DFT results

With r2SCAN meta-GGA, we obtain for orthorhombic Er4Ni3Si [#25] a cell volume per atom of 20 Å3/atom.
With HSE06 hybrid DFT, we obtain for monoclinic NaGaP [#12] a calculated bandgap energy of 1.0 eV.
Calculations on triclinic (SeClF5)(SeF6)11 [#1] with HSE06 hybrid DFT yield a calculated bandgap energy of 4.3 eV.
Calculations on the (01-2) surface of BaGa2SiSe6 [P1] with r²SCAN+rVV10 yield a surface energy of 0.6 J m-2.
Calculations on monoclinic Sr15CaNb8O24N8 [#8] with r2SCAN meta-GGA yield a cell volume per atom of 15 Å3/atom.
Calculations on the monoclinic Ag2CdSiSeS3 (010) surface [#8] with the study of adsorption in HSE06+D4 (starting from r²SCAN's structures) yield a HSE06-D4 adsorption energy of CO of -0.46 eV.
Calculations on orthorhombic EuMg2Ag [#63] with r2SCAN meta-GGA yield a ΔHf of -0.2 eV per atom.
With r²SCAN+U, we obtain for orthorhombic Cs2CoO3 [#63] a calculated bandgap energy of 1.8 eV.
With r2SCAN meta-GGA, we obtain for monoclinic YMg32Rh31Si32 [#8] a calculated bandgap energy of 0.0 eV.
Calculations on o-zirconium(IV) nitride with derived from HSE06, and from the study of doping limits (r²SCAN, against HSE06's band edges) yield an energy difference between the n-type and p-type doping limits of 1.50 eV.
Calculations on orthorhombic Sc5Ge4 [#64] with r2SCAN meta-GGA yield a ΔHf of -0.9 eV per atom.
With a search for surface states (r²SCAN), we obtain for olivine-type beryllium aluminate (remark: may differ on a face or cut of like energy) a calculated band gap narrowing due to unoccupied surface states of 2.35 eV, a calculated extent of occupied surface states into the band gap of 1.39 eV and a calculated portion of the bandgap spanned by surface states of 3.74 eV.
Calculations on an oxygen-on-silicon substitution (O_Si) in 6H-silicon carbide [#186] with the study of a defect in HSE06 (with r²SCAN's lattice and size correction) yield a donor level below the CBM (HSE06) of 1.77 eV, a defect acceptor charge transition level (CTL) relative to EV from the HSE06 hybrid functional of 1.64 eV and a deepest defect level from the nearest band edge (HSE06) of 1.27 eV.
Calculations on orthorhombic Ge2Te [#63] with rVV10 yield a net spin moment of 0.0 μB per atom.
Calculations on triclinic NdBO3 (neodymium orthoborate) [#2] with HSE06 hybrid DFT (remark: 4f levels left out) yield a calculated bandgap energy of 6.7 eV.
Experiment gives LiCoPO4 (olivine, orthorhombic, Pnma) a saturation moment per atom of 0.5143 μB (along b, pulsed-field magnetization). With r²SCAN+U, we obtain for monoclinic LiCoPO4 (lithium cobalt phosphate) [#9] a net spin moment of 0.0 μB per atom.
Calculations on SnGe3O8 [Immm] with r2SCAN meta-GGA yield a net spin moment of 0.0 μB per atom.
Calculations on ThCr2Si2C [P4/mmm] with r²SCAN+rVV10 (remark: the magnetic order is undecided) yield a largest site-resolved magnetic moment of 1.24 μ_B, a magnetisation μ0M of 0.00 T, a Fermi-level spin polarization magnitude of 0.00 % and a FM stabilisation energy against the most favourable competing order of -1 meV per magnetic atom.
With r²SCANh, we obtain for monoclinic Sr7PbTa16O48 [#8] a cell volume per atom of 13 Å3/atom.
As measured, CaSiO3 (perovskite, Pm-3m) has a bulk modulus of 246 GPa (from high-pressure compression data, K0' = 4, not quenchable). Calculations on breyite (CaSiO3) [P-1] with r²SCAN+rVV10 yield an incompressibility of 87 GPa.
With HSE06 hybrid DFT, we obtain for orthorhombic BaCdS2 [#62] a calculated bandgap energy of 2.8 eV.
Measurements on Ce3Pd6Sb5 (Pmmn) find a volume of 21.58 Å³/atom (diffraction). With r2SCAN meta-GGA, we obtain for orthorhombic Ce3Pd6Sb5 [#59] a cell volume per atom of 22 Å3/atom.
Calculations on CuCd2GaTe4 [I-42m] with r2SCAN meta-GGA yield a crystal density of 5.80 g/cm³, an energy above the convex hull of competing phases of 25 meV atom⁻¹ and an energy of cohesion of 2.68 eV per atom.
With r2SCAN meta-GGA, we obtain for a dilute Nb solute in AlB2-type TiB2 [P6/mmm] a solution energy of Nb of -2.50 eV, a solution energy of Nb at the solubility limit of -0.09 eV and a V(cell with one Nb solute) − V(pristine cell) of 2.2 Å^3.
With r²SCAN+rVV10, we obtain for HgC3N2H6Cl2 [Fddd] a crystal density of 3.64 g/cm³, an energy above the convex hull of competing phases of 260 meV atom⁻¹ and an energy of cohesion of 3.83 eV per atom.
With learned potential, on a structure that it relaxed and DFT didn't, we obtain for the B2 ZrRu (110) surface a CO adsorption energy from a machine learning potential (structure relaxed with that potential, not DFT) of -2.01 eV.
With r2SCAN meta-GGA, we obtain for a carbon interstitial defect (C_i) in triclinic Zr7N8 [#2] a C binding energy (one added atom) of -3.36 eV, an excess volume of the cell with one added C atom over the pristine cell of 7.3 Å^3 and a net cell magnetic moment change ΔM for one added C atom of 0.00 μ_B.
Calculations on TaSe3 [P21/m] with r²SCAN+D4 yield a ΔHf of -0.8 eV per atom.
With r2SCAN meta-GGA, we obtain for orthorhombic SrCu3O4 [#65] a crystal density of 5.35 g/cm³, an energy above the convex hull of competing phases of 27 meV atom⁻¹ and an energy of cohesion of 4.43 eV per atom.
Calculations on the monoclinic Ta3Nb2Ge4 (11-1) surface [#14] with r2SCAN meta-GGA yield a surface energy of 1.6 J m-2.
With HSE06 hybrid DFT, we obtain for triclinic Ba24RhMo7O48 [#2] a calculated bandgap energy of 1.7 eV.
Calculations on rhombohedral SbSiTe3 [#148] with an optimally tuned hybrid (PBE-based, with a spin-orbit correction) yield a calculated lowest direct band gap minus fundamental band gap from the optimally tuned hybrid of 0.00 eV.